Calculated properties

Cs2AuSF [Cmcm] was studied in HSE06, where its V/N equals 34.9 Å3/atom. Within r2SCAN, hexagonal Ti2CSb [P63/mmc] is found to have a V/N of 14.9 Å3/atom. Within r2SCAN+rVV10, Na2Sr2NF3 [R-3m] is found to have a formation energy from the elements of -2.50 eV/atom. tetragonal LiBaInSb2 [I-4m2] was studied in HSE06, where its calculated band gap equals 0.51 eV. AlRuO4 [P21/c] was studied in HSE06, where its calculated minimum direct band gap equals 1.84 eV. tetragonal KNiAuF6 [I-4m2] was studied in HSE06, where its magnetization M equals 0.00 μ_B/atom. Within r2SCAN+rVV10, tetragonal ordered BeTe0.5Se0.5 [I-42d] is found to have a magnetization M of 0.00 μ_B/atom. Measurements on Fe5Si3 (P63/mcm) find a volume of 11.58 Å³/atom (diffraction). hexagonal Fe5Si3 [P63/mcm] was studied in PBE, where its V/N equals 11.4 Å3/atom. Within r2SCAN+U, monoclinic Ca2FeTaO6 [P21/c] is found to have a max. atomic moment of 4.03 μ_B, a μ_0M_s of 0.00 T and an energetic preference for ferromagnetism over the lowest-lying alternative ordering of -19 meV per magnetic atom. Within PBEsol, tetragonal zirconium monohydride [P4/nmm] is found to have a magnetization M of 0.00 μ_B/atom. Within r2SCAN+D4, monoclinic YCI [C2/m] is found to have a density of 5.07 g/cm3, an energy above the lowest-energy combination of other phases of -20 meV/atom and a N(E_F) of 0.34 per eV per atom. Within DD-r2SCANH with spin-orbit coupling, Ruddlesden-Popper Sr2HfO4 is found to have a DD-r²SCANH direct–fundamental gap difference E_g,dir − E_g of 0.12 eV. Within r2SCAN, Cu2ZnTcO6 [P1] is found to have a V/N of 10.6 Å3/atom. Within r2SCAN+rVV10, Bi4Te3Se3 [P-3m1] is found to have a formation energy from the elements of -0.36 eV/atom. Mn3Co6Sn2As [I4/mmm] was studied in r2SCAN, where its magnetization M equals 1.34 μ_B/atom. Within PBE, spinel cadmium indate [Fd-3m] is found to have a formation energy from the elements of -1.43 eV/atom. Within r2SCAN, monoclinic Ca2MnOsO6 [P21/c] is found to have a max. atomic moment of 3.07 μ_B, a μ_0M_s of 0.10 T, an unsigned degree of spin polarisation at E_F of 100 % and an energetic preference for ferromagnetism over the lowest-lying alternative ordering of -163 meV per magnetic atom. tetragonal KCo2F6 [P42/mmc] was studied in r2SCAN+U, where its formation energy from the elements equals -2.45 eV/atom. cubic rubidium germanium iodide was studied in r2SCAN+rVV10, where its formation energy from the elements equals -0.85 eV/atom. rhombohedral LiCoAlF6 [R3] was studied in r2SCAN+U, where its density equals 3.57 g/cm3. Within r2SCAN+rVV10, tetragonal CaEuSi2P4 [I-4] is found to have a shear modulus G of 20 GPa and an E-modulus of 53 GPa. Within r2SCAN, hexagonal Th4Pa3Tc3 [P63mc] is found to have a formation energy from the elements of -0.20 eV/atom. triclinic chlorine monoxide [P-1] was studied in r2SCAN+D4, where its calculated band gap equals 1.75 eV. Within r2SCAN, tetragonal LuY2CuS4 [P4/mmm] is found to have a density of 5.68 g/cm3, an energy above the lowest-energy combination of other phases of 234 meV/atom, a cohesive energy E_c of 5.36 eV/atom and a N(E_F) of 0.22 per eV per atom. orthorhombic Cs3Au4Tl [Pmmn] was studied in r2SCAN, where its formation energy from the elements equals -0.17 eV/atom. cubic Ti3HgH3 [Pm-3n] was studied in PBEsol, where its magnetization M equals 0.00 μ_B/atom. When PbCu(AsO4)(OH) (Pnma) is measured, the density is 6.57 g/cm³ (duftite-α, calculated from cell, X-ray cell). orthorhombic PbCu(AsO4)(OH) [Pnma] was studied in r2SCAN, where its density equals 6.56 g/cm3, its energy above the lowest-energy combination of other phases equals 3 meV/atom and its cohesive energy E_c equals 4.14 eV/atom. When ReO3 (Pm-3m) is measured, the shear modulus is 110.4 GPa (cubic, 300 K, Hill average from single-crystal elastic constants, ultrasonic pulse). Within r2SCAN, cubic ReO3 [Pm-3m] is found to have a shear modulus G of 138.4 GPa and an E-modulus of 354 GPa. Within r2SCAN, orthorhombic Gd12Co4Cu3 [Immm] is found to have a magnetization M of 4.65 μ_B/atom. orthorhombic BaCaGd2O5 [Cmcm] was studied in PBE, where its formation energy from the elements equals -3.12 eV/atom. Within r2SCAN, hexagonal Rb3Mn2Br7 [P63] is found to have a density of 3.49 g/cm3, an energy above the lowest-energy combination of other phases of 5 meV/atom and a cohesive energy E_c of 3.14 eV/atom. Within PBE, rhombohedral TlNi2Se3 [R-3m] is found to have a magnetization M of 0.00 μ_B/atom.